tetragonal mercury gallium telluride HgGa2Te4 (space group I-42m) was studied in PET-OMAD-S (machine-learned potential), where its E_f equals -0.3 eV atom⁻¹. Ir replacing Pt in trigonal cesium platinum carbide Cs2PtC2 (space group P-3m1) (substitution level 1/6) was studied in PET-OMat-S (machine-learned potential), where its substitution energy E_sub equals 1.6 eV. When TiNiSi (Pnma) is measured, the volume is 13.19 Å³/atom (diffraction). Within DFT-PBEsol, hexagonal titanium nickel silicide TiNiSi (space group P-62m) is found to have a volume of 13 Å^3/atom. orthorhombic ordered Ti3Ta0.5Nb0.5Si4 (space group Cmmm) was studied in PW91, where its D(E) averaged from about 0.4 eV below to about 0.4 eV above E_F equals 0.590 states/eV per atom.